Calculated properties

- Tl₁₂NFBr₈ (#83): PW91 conduction-band effective mass 0.37 m_0
- W₂SSe₃ (#164), ordering with P3̄m1 symmetry, 20% of pairs unlike: PBE+D3(BJ) enthalpy of formation -0.7 eV per atom
- CdS (#186), in the CdSe lattice: Stillinger-Weber (force field) isotropic shear modulus μ (Hill approximation) 36.06 GPa, E_VRH 85.22 GPa, elastic stiffness c11 94.56 GPa, elastic stiffness c12 21.64 GPa, elastic stiffness c13 17.58 GPa, elastic stiffness c33 98.61 GPa; vs observed: unstrained CdS (P63mc): shear modulus = 15 GPa, C11 = 90.7 GPa, C33 = 93.8 GPa; unstrained CdS (hexagonal, P63mc): Young's modulus = 42 GPa (293 K, polycrystal average from single-crystal data), C12 = 58.1 GPa (single crystal, constant electric field), C13 = 45.67 GPa (single crystal, 298 K)
- spinel CdGa2O4 (Fd-3m): HSE06@PBE computed E_gap 3.2 eV; vs observed: band gap = 3.5 eV (powder, diffuse reflectance)
- Li2TaNbO6 (R3): HSE06@PBE computed E_gap 6.1 eV
- Ti₄SeS₇, atomically thin sheet, ε_xx = +1.5%, other strain components zero, x ∥ shortest lattice vector: PBEsol (remark: doubtful: the cells may differ in a second way, such as a distortion that only some of them made, so their differences needn't come from the stated change) ionization potential 5.7 eV
- Ge₃Si₃N₈ (#174), (0001) in-plane biaxial strain of -1.2%: PBEsol total (electronic + ionic) dielectric constant 9
- Ba2OBr2 (Cmmm): PBE total (electronic + ionic) dielectric constant 13
- B3 ZnO: r2SCAN (remark: doubtful: it includes the strain energy of another functional's geometry) enthalpy of formation -1.7 eV per atom; vs observed: ZnO (zincite, P63mc): formation enthalpy = -348 kJ/mol (298 K)
- Rb₂O₆IBr (#8): HSE06@PBE computed E_gap 4.1 eV
- Ca₂Hg₃Ge (#166), uniaxial strain ε = +2% along [112̄0]: PBE a-axis lattice constant 5.875 angstrom, lattice parameter c 15.08 angstrom, calculated density 8.220 g/cm³, nearest-neighbor distance averaged over all atoms 3.105 angstrom, minimum distance from Ge to its nearest neighbors 3.036 angstrom, longest Ge–neighbour distance in the first coordination sphere 3.041 angstrom
- CsScI₄ (#65): r2SCAN (remark: doubtful) direction-averaged hole mass m_h (harmonic mean) 0.920 m_0
- LuNi₂B₂C (#139), (110) in-plane biaxial strain of -0.5%: PET-OMat-S (machine-learned potential) E(ε) − E(0) 0.715 meV/atom, ⟨σ_∥⟩ (tension positive) -2.135 GPa
- Na4AsBr (I4/mmm), -2% biaxial strain in the (001) plane: PET-OMAD-S (machine-learned potential) E(ε) − E(0) 3.178 meV/atom, ⟨σ_∥⟩ (tension positive) -0.930 GPa
- rock-salt AgCl (Fm-3m), +1.6% biaxial strain in the (111) plane: MACE-MPA-0 (machine-learned potential) min. optical phonon freq. at Γ (imag. as negative) 78.00 cm-1
- HfVS4 (P-3m1), -3.6% biaxial strain in the (0001) plane: rev-vdW-DF2 ε_⊥ (normal to the (0001) plane) 1.595 %
- MnSiO4 (Cmmm), -0.5% biaxial strain in the (001) plane: PBE maximum site-projected spin moment 2.567 Bohr magnetons, E(ε) − E(0) 0.761 meV/atom, ⟨σ_∥⟩ (tension positive) -2.329 GPa
- La4Y2O9 (C2/m), at 10 GPa: PBEsol conduction-band effective mass 1.13 m_0
- Co₃Pd (#12), (001) in-plane biaxial strain of -1.5%: MEAM (force field) average volume per atom 12 Å³ per atom
- In4TeSeS2 (P3m1): PBE+D3(BJ) average volume per atom 29 Å³ per atom
- In₅Ga₂PAs₆ (#160): SevenNet-0 (machine-learned potential) elastic stiffness c44 18.34 GPa
- InGaO₃ (#148): PBE0@PBE computed E_gap 3.7 eV; vs observed: InGaO3 (β-Ga2O3 type, C2/m): band gap = 3.3 eV (approximate)
- Mg₁₄MoGa (#38): PBEsol a-axis lattice constant 10.06 angstrom, lattice constant b 6.116 angstrom, lattice parameter c 10.75 angstrom, calculated density 2.539 g/cm³, nearest-neighbor distance averaged over all atoms 2.991 angstrom
- FeCr₂CSn (#123): MACE-MPA-0 (machine-learned potential) bulk modulus B 141 GPa
- Fe₄CoPt₂Ni (#38), +1.8% shear, axes [001] and [010]: PBEsol average DOS within approximately ±0.2 eV of the Fermi level 1.008 states/eV per atom, spin polarization near the Fermi level -46.53 %, maximum site-projected spin moment 2.643 Bohr magnetons, E(ε) − E(0) 0.858 meV/atom, σ_shear 1.169 GPa
- Sc₆Y₂CN (#225): PET-OMat-S (machine-learned potential) min. optical phonon freq. at Γ (imag. as negative) 68.10 cm-1
- Ga₂AlP₂N (#156), (112̄0) in-plane biaxial strain of -1.5%: PBEsol E(ε) − E(0) 4.894 meV/atom, ⟨σ_∥⟩ (tension positive) -3.105 GPa
- PtCuSn₂ (#164), (0001) in-plane biaxial strain of -1%: WC average volume per atom 19 Å³ per atom
- GaAl₂AsSb₂ (#156), (0001) in-plane biaxial strain of -2.25%: PBE computed E_gap 0.1 eV
- Si2C3 (R3m): non-SCC DFTB (tight binding) (remark: doubtful: it relaxed to a cell whose proportions differ from the given one's by over 8%) average volume per atom 11 Å³ per atom
- WSSe, atomically thin sheet, ε_biax = -1% in plane: PBEsol E(ε) − E(0) 3.289 meV/atom, mean normal membrane stress (tension positive) -1.728 N/m
- InGaS₂ (#31), in the InGaSe₂ lattice: PBEsol computed direct gap E_g,dir 1.442 eV